Calculated properties

[HSE06 hybrid DFT] HgCs2F4 (space group I4/mmm), Rb-on-Cs substitution, 10% Rb doping: calculated width of the largest electronic gap close to EF = 3.792 eV, calculated HOMO-LUMO gap = 3.792 eV
[r2SCAN meta-GGA] ordered Hf0.75Ti0.25S1.25Se0.75, neutral Hf monovacancy (site 2 of 3) in a sheet, 36-site supercell: calculated width of the largest electronic gap close to EF = 1.043 eV, calculated HOMO-LUMO gap = 1.043 eV
[HSE06 hybrid DFT] MnMgCs2Cl6 (space group I4/mmm): calculated width of the largest electronic gap close to EF = 4.745 eV, calculated HOMO-LUMO gap = 4.745 eV, largest atomic spin magnetic moment = 4.650 μ_B
[DFT-LDA] orthorhombic SiS2, Ru-on-Si substitution, substituted fraction x = 1/16 (remark: doubtful): calculated width of the largest electronic gap close to EF = 0.651 eV
[LAK] ordered Hf0.5Ti0.5GeO4 (space group Pmmm), S-on-O substitution (next to 1 Ge and 2 Ti), 12.5% S doping: calculated width of the largest electronic gap close to EF = 0.377 eV, calculated HOMO-LUMO gap = 0.377 eV
[r2SCAN meta-GGA] ordered GaP0.5Sb0.5 (space group I-42d), Ge-on-P substitution, substituted fraction x = 1/10: calculated width of the largest electronic gap close to EF = 1.107 eV, calculated HOMO-LUMO gap = 0.000 eV
[HSE06 hybrid DFT] γ-GaSe (space group R3m), Mo substituting for Se (site 2 of 2), 1 in 14 (remark: doubtful: the moment doesn't fit the electron count, so bands are partly filled on this k-mesh): calculated width of the largest electronic gap close to EF = 1.266 eV, calculated HOMO-LUMO gap = 0.000 eV, total spin moment per cell = 3 μ_B, largest atomic spin magnetic moment = 2.389 μ_B [observed: undoped GaSe (R3m): band gap = 2.1 eV (Photoluminescence)]
[GGA-PBEsol] ZrPbK2Se4 (space group P2/m), Sr-on-K substitution (site 1 of 2), substituted fraction x = 1/8: calculated width of the largest electronic gap close to EF = 0.355 eV, calculated HOMO-LUMO gap = 0.000 eV